ordered Ge0.5Sn0.5MoTe3 (space group R3) / DFT-LDA / magnetic moment: 0.00 μB per atom
Al3P2As (space group P3m1), uniaxially strained by +1.5% along [1-100] / GGA-PBE / energy relative to the unstrained structure: 1.779 meV/atom / longitudinal stress in uniaxial tension (+) or compression (−): 1.759 GPa
TiGeN2O (space group Cm), +4.5% shear, axes [001] and [010] / r2SCAN meta-GGA / hole effective mass (harmonic mean over directions): 1.368 m_e / energy relative to the unstrained structure: 2.491 meV/atom / shear stress τ: 1.266 GPa
cesium bromide (CsBr) (space group Fm-3m), in the unit cell of RbBr / GGA-PBEsol / static ε_r: 4.8; vs observed: unstrained CsBr (Pm-3m): static permittivity 6.51 (298 K, at 2 MHz)
ZrTaC2 (space group R-3m), uniaxially strained by +1% along [0001] / MACE-MPA-0 (machine-learned potential) / average volume per atom: 12.1 A^3/atom
ordered ScGa0.5Al0.5O3 (space group P-6m2), biaxially strained by -2% in the (0001) plane / HSE06 hybrid DFT / computed smallest valence-to-conduction band gap at the same k-point: 5.428 eV
HfTiVN3 (space group P3m1) / GGA-PBE (remark: doubtful) / average volume per atom: 10.1 A^3/atom
ordered Hf0.5Ti0.5N (space group P4/mmm), at p = 6 GPa / PET-OMat-S (machine-learned potential) (remark: without LO-TO splitting) / maximum zone-center phonon frequency (no LO-TO splitting): 555 cm^-1
PbCdTe2 (space group R-3m), -1.2% uniaxial strain along [0001] / r2SCAN meta-GGA / average lateral strain: 0.421 %
La2NiAlO6 (space group P4/mmm) / GGA-PBEsol / computed band gap: 0.00 eV
cubic cadmium selenide (space group F-43m), at p = 8 GPa / PBEsol+D3(BJ) / average volume per atom: 24.4 A^3/atom; vs observed: CdSe (P63mc) at ambient pressure: volume 28.05 Å³/atom (diffraction)
GeSi3O8 (space group Cmmm), -1.5% biaxial strain in the (010) plane / HSE06@PBE / computed band gap: 5.93 eV
α-SnO (space group P4/nmm), -1.6% biaxial strain in the (001) plane / PBE+D3(BJ) (remark: without LO-TO splitting) / maximum zone-center phonon frequency (no LO-TO splitting): 480 cm^-1
ordered Hf0.75Ti0.25S0.25Se1.75, two-dimensional structure, under an in-plane biaxial strain of +1% / LAK / ionisation energy: 5.87 eV
MgGeO2 (space group P4mm) / PBE0@PBE / computed band gap: 3.00 eV
MoVS3Se (space group P3m1), biaxially strained by -2.4% in the (0001) plane / PBE+D3(BJ) / out-of-plane strain normal to (0001): 0.973 %
ScBi2FeO6 (space group R3), uniaxially strained by +0.75% along [0001] / GGA-PBEsol (remark: not the ground state) / magnetic moment: 0.50 μB per atom
Ir2Ni6TaSi3 (space group Pm) / PET-OMat-S (machine-learned potential) / ΔH_f: -0.45 eV per atom
K2LiVS4 (space group Fddd) / GGA-PBEsol / average volume per atom: 24.9 A^3/atom
wurtzite GaP (space group P63mc), on the lattice of AlP / HSE06@PBE / computed band gap: 2.06 eV; vs observed: GaP (P63mc): band gap 2.19 eV (nanostructure, film, 10 K, photoluminescence excitation)
lanthanum aluminate (LaAlO3) (space group P3m1) / PBEsol0 / computed smallest valence-to-conduction band gap at the same k-point: 4.647 eV; vs observed: LaAlO3 (perovskite, R-3c): band gap 5.6 eV
ordered NaTa0.5Nb0.5O3 (space group R3) / GGA-PBE (remark: without LO-TO splitting) / maximum zone-center phonon frequency (no LO-TO splitting): 766 cm^-1
ZrMoN2 (space group P-3m1) / PET-OMat-S (machine-learned potential) / wavenumber of the lowest-lying optical phonon at the Brillouin zone centre (negative if imaginary): 145.1 cm^-1
beta-silicon tetrabromide, at p = 1.5 GPa / rev-vdW-DF2 / average volume per atom: 29.0 A^3/atom; vs observed: SiBr4 (P21/c) at ambient pressure: volume 33.91 Å³/atom (147 K, diffraction)
Ta2CrC2 (space group R-3m) / PET-OMat-S (machine-learned potential) / polycrystalline shear modulus in the Voigt-Reuss-Hill approximation: 127.0 GPa / polycrystalline Young's modulus (Hill): 321.1 GPa / elastic stiffness coefficient c11: 408.9 GPa / elastic stiffness coefficient c12: 131.4 GPa / elastic stiffness coefficient c13: 142.1 GPa / elastic stiffness coefficient c33: 394.1 GPa
bismuth phosphide (BiP) (space group F-43m) / PBE+D3(BJ) / average volume per atom: 33.2 A^3/atom
sodium iron arsenide (NaFeAs) (space group P4/nmm), +2.4% biaxial (001) strain at constant perpendicular cell length / GGA-PBEsol / mean NN distance: 2.557 Å / distance from iron to the closest atom in its first coordination shell: 2.328 Å / longest Fe bond length in the first coordination shell: 2.328 Å
gallium selenide (GaSe), two-dimensional structure, uniaxial strain ε_yy = +3%, y in-plane and ⊥ shortest lattice vector / r2SCAN+D3(BJ)-ATM / electron affinity (EA): 3.75 eV
yttrium tantalate (YTaO4) (space group P2/c) / DFT-LDA / average volume per atom: 11.7 A^3/atom; vs observed: volume 12.25 Å³/atom (diffraction)
Ti4NbN5 (space group C2/m), biaxially strained by +1.5% in the (100) plane / GFN1-xTB (tight binding) / energy relative to the unstrained structure: 5.108 meV/atom / mean in-plane normal stress in the tension-positive convention: 6.035 GPa
Ge2SbGaTe5 (space group P3m1), +0.5% biaxial strain in the (0001) plane / rev-vdW-DF2 / out-of-plane strain normal to (0001): -0.641 %
MnFeNi2 (space group P4/mmm), -3% biaxial (001) strain at constant perpendicular cell length / RPBE / computed band gap: 0.00 eV